| Crystal | Symmetry | Case | expt. | Method | Remark | Result |
|---|---|---|---|---|---|---|
| fluorite-type Al₂Cu | - | -3% biaxial strain in the (001) plane | - | PET-OMAD-S (machine-learned potential) | - | lowest optical phonon at the zone centre (negative if imaginary) 257.6 cm⁻¹ |
| matlockite (PbFCl) | - | at 2 GPa | PbFCl (P4/nmm) at ambient pressure: optical gap = 4.59 eV (single crystal, transmission edge) | HSE06@PBE | - | calculated smallest direct gap 4.521 eV |
| CuAu-ordered AlGaN₂ | #115 | +2% biaxial strain in the (001) plane, other dimensions held | - | GGA-PBEsol | - | mean distance to the nearest neighbour 1.934 Å; shortest distance from Al to its first shell of neighbours 1.921 Å; longest distance from Al to its first shell of neighbours 1.921 Å |
| Ba₂ZrTiO₆ | #123 | at 5 GPa | - | GLLB-SC | - | calculated smallest direct gap 3.949 eV |
| AlBNAs | #187 | at 3 GPa | - | PBE+D3(BJ) | without LO-TO splitting | top optical phonon 976 cm-1 |
| Zn₂SSe | #8 | -1% biaxial strain in the (100) plane | - | Stillinger-Weber (force field) | - | energy relative to the unstrained cell 2.087 meV/atom; mean in-plane stress, positive in tension -1.570 GPa |
| GeBiSbS₄ | - | 2D form | - | DFT-LDA | doubtful | electron affinity 6.38 eV |
| ZrHfN₂ | #187 | - | - | PET-OMat-S (machine-learned potential) | - | shear modulus (Hill average) 140.9 GPa; Young's modulus (Hill average) 352.9 GPa; elastic constant C11 450.6 GPa; elastic constant C12 143.5 GPa; elastic constant C13 116.9 GPa; elastic constant C33 479.5 GPa |
| Hg₂SeTe | #47 | - | - | GGA-PBE | - | calculated band gap 0.00 eV |
| rock salt hafnium nitride | #225 | - | shear modulus = 174 GPa (rock salt), Young's modulus = 498 GPa (rock salt, orientation average from single-crystal elastic constants), C11 = 679 GPa (rock salt), C12 = 119 GPa (295 K, neutron scattering) | optB88-vdW | - | density of states within about 0.2 eV of the Fermi level 0.303 states/eV per atom; mean Fermi velocity 11.00 10⁵ m/s; shear modulus (Hill average) 152.9 GPa; Young's modulus (Hill average) 387.3 GPa; elastic constant C11 605.4 GPa; elastic constant C12 111.4 GPa |
| La₃Pb₇ | #65 | - | - | GGA-PBE | - | density of states within about 0.2 eV of the Fermi level 0.548 states/eV per atom |
| cubic perovskite barium titanate | - | +2.4% biaxial strain in the (001) plane, other dimensions held | - | GGA-PBEsol | - | energy relative to the unstrained cell 17.00 meV/atom; mean in-plane stress, positive in tension 8.896 GPa |
| Nb₂SnMoS₈ | - | 2D form | - | GGA-PBE | - | work function 5.92 eV |
| MgAgCu | #74 | -2% uniaxial strain along [010] | - | GGA-PBEsol | - | longest distance from Ag to its first shell of neighbours 3.080 Å; mean transverse strain 0.748 % |
| Pt₂GeSi | #51 | - | - | PET-OMAD-S (machine-learned potential) | - | volume 15.1 Å³/atom |
| SrAl₂SnO₆ | #121 | - | - | PBE+U | - | calculated smallest direct gap 1.010 eV |
| matlockite-type SrFBr | - | - | refractive index = 1.711 (powder, at 589 nm, along c, grain immersion in white light) | PBEsol+D3(BJ) | - | mean electronic relative permittivity 3.226; long-wavelength refractive index (mean over directions) 1.796; birefringence (extraordinary less ordinary index) -0.042 |
| MgCu₅S₆ | #8 | - | - | GGA-PBE | - | density 3.979 g/cm³; mean distance to the nearest neighbour 2.276 Å; lattice constant a 14.05 Å; lattice constant b 3.725 Å; lattice constant c 8.957 Å; β of the conventional cell 108.0 ° |
| CdS (cadmium sulfide) | #216 | on the lattice of CdSe | unstrained CdS (P63mc): Poisson's ratio = 0.364 (isotropic average of measured elastic constants), Debye temperature = 215 K (from elastic constants, low-temperature limit, T = 0); unstrained CdS (hexagonal, class 6mm, P63mc): transverse speed of sound = 1800 m/s (piezoelectrically stiffened shear mode v4D); unstrained CdS (hexagonal, point group 6mm, P63mc): longitudinal speed of sound = 4500 m/s (single crystal, extensional mode) | GGA-PBE | - | Poisson's ratio (Hill average) 0.230; longitudinal speed of sound in a polycrystal 3.576 km/s; transverse speed of sound in a polycrystal 2.117 km/s; elastic Debye temperature 225.1 K |
| MgMnTe₂ | #115 | - | - | HSE | - | calculated band gap 3.29 eV |
| In₃Al₂NSb₄ | #160 | - | - | PET-OMat-S (machine-learned potential) | - | volume 29.7 Å³/atom |
| WMoSe₄ | #187 | +3% biaxial strain in the (0001) plane | - | PET-OMat-S+D3(BJ) (machine-learned potential) | - | energy relative to the unstrained cell 23.27 meV/atom; mean in-plane stress, positive in tension 6.010 GPa |
| PbSi₅C₃Ge₃ | #156 | - | - | GFN1-xTB (tight binding) | - | density of states within about 0.4 eV of the Fermi level 0.111 states/eV per atom; shear modulus (Hill average) 43.93 GPa; Young's modulus (Hill average) 115.6 GPa; elastic constant C11 166.7 GPa; elastic constant C12 68.70 GPa; elastic constant C13 63.37 GPa |
| B20 cobalt monosilicide | - | - | - | GGA-PBE | - | volume 10.9 Å³/atom |
| Sb₇GaAs₈ | #6 | - | - | DFT-LDA | - | density of states within about 0.4 eV of the Fermi level 0.282 states/eV per atom |
| CsCl-type CuZr | - | -0.8% uniaxial strain along [110] | - | GGA-PBEsol | doubtful | net moment 0.09 μB/atom |
| GaScN2 | P3m1 | - | - | GGA-PBEsol | - | volume 12.8 Å³/atom |
| PbWSe₄ | #10 | - | - | vdW-DF | - | density of states within about 0.2 eV of the Fermi level 0.337 states/eV per atom |
| TiTaMo4 | P2/m | +0.75% biaxial strain in the (001) plane | - | PET-OMAD-S (machine-learned potential) | - | volume 15.8 Å³/atom |
| hexagonal close-packed iridium | - | - | Ir (Fm-3m): volume = 14.15 Å³/atom (diffraction) | GGA-PBEsol | - | volume 14.1 Å³/atom |
| SnSbBr | #156 | - | - | r2SCAN+D3(BJ) | - | volume 32.3 Å³/atom |
| SnGe2O6 | C2 | +2.4% biaxial strain in the (001) plane | - | GGA-PBE | - | volume 16.2 Å³/atom |